PET-OMAD-S+D3(BJ) (machine-learned potential) run on GaNbS4 in P2/m, -1% biaxial strain in the (100) plane finished: energy relative to the unstrained cell = 1.719 meV/atom, mean in-plane stress, positive in tension = -1.547 GPa
SevenNet-l3i5+D3(BJ) (machine-learned potential) run on chalcopyrite CdGeAs₂ (remark: without LO-TO splitting) finished: top optical phonon = 243 cm-1; vs observed: highest zone-centre phonon 274 cm⁻¹ (at room temperature, by Raman scattering, on a slice of an ingot)
LAK run on Pb5C4Ge in R3m finished: calculated band gap = 0.0 eV
GGA-PBE run on Hf₃NbC₂N₂ in No. 8, -4.5% [001] uniaxial strain, lateral dimensions fixed finished: density of states within about 0.2 eV of the Fermi level = 0.280 states/eV per atom, uniaxial stress, positive in tension = -25.58 GPa